DFT results

formula  space group  case  theory  remark  result
Ni2BeAl  Fm-3m  -  r2SCAN  -  bulk modulus B_0 182 GPa
Gd2YH3O3  Imm2  (101)-oriented surface  r2SCAN  may be polar  surface energy σ 1.13 J/m^2
BeB6C  C2/m  (001)-oriented surface  r2SCAN  -  surface energy σ 2.47 J/m^2
TiV6O8F6  C2/m  -  r2SCAN  the magnetic order is undecided  magnetic moment per atom 0.57 μB/atom
CaAl2C2  P-3m1  -  TASK  -  theoretical band-gap energy 1.51 eV
RhSn  P6/mmm  (10-10)-oriented surface  r2SCAN  -  workfunction 4.25 eV
Ag2AuSn5P6  Cm  -  r2SCAN  -  shear modulus 30 GPa; tensile modulus 78 GPa
Nd4Zn12PbSnGe4  Pmm2  -  PBEsol  -  fully quasi-harmonic average linear thermal expansivity at 300 K using the PBEsol functional 21.0 ppm/°C; PBEsol share of the thermal expansion from γ > 0 modes offset by γ < 0 modes at 300 K 0.00 %
AlSiS  R-3m  -  r2SCAN+D4  -  ρ 2.25 g/cc; energy relative to the most stable decomposition products 23 meV/atom
Tl2AsP  I-42d  -  HSE06  -  formation energy from the elements 0.11 eV per atom
Ca3HgTi4O12  P42mc  -  r2SCANh  without LO-TO splitting  ω_max(Γ) 827 cm-1
RbIrNbO6  P2  (010)-oriented surface  r2SCAN  -  surface energy σ 0.85 J/m^2
CoTaRe2O5  Pm  pH: 7  a Pourbaix diagram (r2SCAN+U, with tabulated energies of ions and oxides)  -  aqueous decomposition free energy ΔG_pbx at 1.23 V and pH 7 1.69 eV per atom; fraction of atoms, not counting oxygen and hydrogen, that pass into solution or the gas phase at pH 7 and a potential of 1.23 V 50 %; volume of O-bearing solid corrosion products normalized to the volume of material consumed (pH 7, 1.23 V) 0.7
Rb3CuSiTe4  P212121  -  r2SCAN  -  bulk modulus B_0 13 GPa
ZnGa2SnN4  Pc  -  HSE06  -  atomic volume 12.3 Å^3/atom
Ni2O(SO4)  C2/m  -  r2SCAN  -  magnetic moment per atom 0.00 μB/atom